When Ni2GeSi (P21) is calculated with DFT-LDA, the DOS near EF (about ±0.2 eV) is 0.372 states/eV per atom.
When ThAu (Cmcm) (+1.5% biaxial strain in the (001) plane) is calculated with rVV10+SOC, the DOS near EF (about ±0.2 eV) is 1.100 states/eV per atom and the average Fermi velocity is 3.014 10⁵ m/s.
When NbPtS2Se2 (P3m1) is calculated with r2SCAN meta-GGA, the DOS near EF (about ±0.2 eV) is 0.441 states/eV per atom.
When HfNbCN (R3m) (-0.5% uniaxial strain along [0001]) is calculated with RPBE, the DOS near EF (about ±0.2 eV) is 0.346 states/eV per atom, the average Fermi velocity is 6.405 10⁵ m/s, the strain-induced change in total energy is 0.401 meV/atom and the applied uniaxial stress (σ > 0 for tension) is -1.935 GPa.
When Cr2SeTe (Pmn21) (+2.4% uniaxial strain along [100], other dimensions held) is calculated with DFT-LDA, the DOS near EF (about ±0.2 eV) is 0.696 states/eV per atom and the largest single-site spin moment (m_max) is 3.723 Bohr magnetons.
When HfZrB2 (P4/mmm) is calculated with DFT (PBE), the DOS near EF (about ±0.2 eV) is 0.577 states/eV per atom, the average Fermi velocity is 6.388 10⁵ m/s, the Drude ħω_p (rms average over x, y and z) is 6.810 eV, the in-plane Drude plasma frequency is 6.819 eV, the unscreened plasma frequency along c is 6.792 eV and the orientation-averaged ρλ product is 7.220 10⁻¹⁶ Ω m².
We ran WC on CsB2C6 (Amm2) (remark: doubtful: the k-mesh, or the interpolation on it, may be too coarse) and found that its DOS near EF (about ±0.2 eV) is 0.233 states/eV per atom.
When WTiC (R3m) is calculated with vdW-DF, the DOS near EF (about ±0.2 eV) is 0.712 states/eV per atom and the average Fermi velocity is 2.575 10⁵ m/s.
We ran DFT (PBEsol) on a sheet of MoSnSe4 and found that its DOS near EF (about ±0.2 eV) is 0.550 states/eV per atom.
When C15 ScAl2 (Fd-3m) (at 9 GPa) is calculated with DFT (PBEsol), the DOS near EF (about ±0.2 eV) is 0.586 states/eV per atom and the m.p. is 2070 K. As measured, ScAl2 (Fd-3m) at ambient pressure has a melting point of 1693 K.
We ran rSCAN on Hf2Ni2Al (P4/mbm) and found that its DOS near EF (about ±0.2 eV) is 0.605 states/eV per atom.
When Pt3Al (Pm-3m) (on the lattice of Pt3Ga) is calculated with LAK, the DOS near EF (about ±0.2 eV) is 0.711 states/eV per atom and the average Fermi velocity is 3.821 10⁵ m/s.
We ran LAK on C3Si5 (Pm) and found that its DOS near EF (about ±0.2 eV) is 0.134 states/eV per atom.
When Li2Be2CTe (P4mm) is calculated with DFT (PBE), the DOS near EF (about ±0.2 eV) is 0.173 states/eV per atom.
When ScSbGe2Te2 (P4mm) (+0.5% biaxial strain in the (001) plane) is calculated with DFT (PBE) (remark: doubtful), the DOS near EF (about ±0.2 eV) is 0.489 states/eV per atom.
We ran LDA (VWN) on PbHgSe2 (R-3m) (remark: doubtful) and found that its DOS near EF (about ±0.2 eV) is 0.198 states/eV per atom.